Computed values

Zr2Ni4ZnAl [P-3m1] by HSE06 => calculated band gap 0.0 eV
In4PAs3 [Amm2] by HSEsol => calculated band gap 0.5 eV
Sc5N4 [R-3m] by vdW-DF3-opt1 => calculated band gap 0.0 eV
InGa5P6 [P3m1] by HSE06 => calculated band gap 1.7 eV
Y5AlSb6 [R3], in the unit cell of In5AlSb6 by LDA => calculated band gap 0.9 eV
AlIn3N2PAs [P1], under uniaxial strain of -2% in the [001] direction by M08-SO => calculated band gap 2.9 eV
Ga3AlN4 [Amm2], +3% uniaxial strain along [001], other dimensions held by DD-PBE0 => calculated band gap 3.3 eV; vs measured: Al0.25Ga0.75N (alloy, amorphous): optical gap = 4.1 eV (film, from transmission cutoff near 300 nm, UV-visible transmission)
Sc2InN [P6_3/mmc], in the unit cell of Y2InN by LDA => calculated band gap 0.0 eV
CdHgSe2 [Cm], under biaxial strain of -0.75% in the (001) plane by HSE06 => calculated band gap 0.7 eV
SrAg2Ga [R-3m] by WC => calculated band gap 0.0 eV
InAl4As4Sb [R3m] by HSEsol => calculated band gap 1.2 eV
DyCoSi3 [I4mm], on the lattice of DyIrSi3 by HSE06 => calculated band gap 0.0 eV
TiZrCrMo3 [R3m] by HISS => calculated band gap 0.0 eV
YIn3GaN5 [R3m], in the unit cell of ScIn3GaN5 by PBEsol => calculated band gap 0.5 eV
GaAl2N3 [Imm2] by HSE06 => calculated band gap 4.5 eV; vs measured: GaAl2N3 (alloy, P63mc): band gap = 4.87 eV (film, optical transmittance and reflectance)
TiW3CN3 [Pmm2] by r2SCAN => calculated band gap 0.0 eV
Sc2AlN3 [Immm], under uniaxial strain of +3.6% in the [010] direction by PBEsol => calculated band gap 0.5 eV
LuIr4Au [F-43m] by HSE06 => calculated band gap 0.0 eV
CsKNa2Te2 [P4mm] by HSE06 => calculated band gap 2.7 eV
Mg2SSe [R-3m], ε_biax = -3% in the (0001) plane, all other strains zero by MN12-SX => calculated band gap 3.4 eV
YRh3Al2 [P6/mmm] by BEEF-vdW => calculated band gap 0.0 eV
LaYS3 [Cmcm] by HSE06 => calculated band gap 1.6 eV; vs measured: LaYS3 (P21/m): band gap = 2.0 eV (at an unstated temperature)
CuAl [P6/mmm] by SCAN => calculated band gap 0.0 eV; vs measured: CuAl (body-centered orthorhombic): band gap = 0 eV (metallic, no gap)
Rb2BiIO6 [Fm-3m] by GW (G0W0@HSE06) => calculated band gap 3.0 eV
MgYIr2Ga2 [P-3m1], +1% biaxial strain in the (0001) plane by LDA+SOC => calculated band gap 0.0 eV
HfGeO4 [Cmmm], at 10 gigapascals by r2SCAN => calculated band gap 2.5 eV
Sr2TlTaO6 [C2/m] by TPSSh => calculated band gap 3.1 eV
BaBeSnO4 [Cm] by DD-PBE0 => calculated band gap 5.6 eV
half-Heusler MgAuSn [F-43m] by r2SCAN => calculated band gap 0.0 eV
Sb4SSe3Te2 [R3m] by HSE06+D3(BJ) => calculated band gap 0.5 eV
Mg2Hg5Se2Te5 [R3m] by PBEsol => calculated band gap 0.0 eV
Zr3Mn2Pd [P4/mmm] by HSE06 => calculated band gap 0.0 eV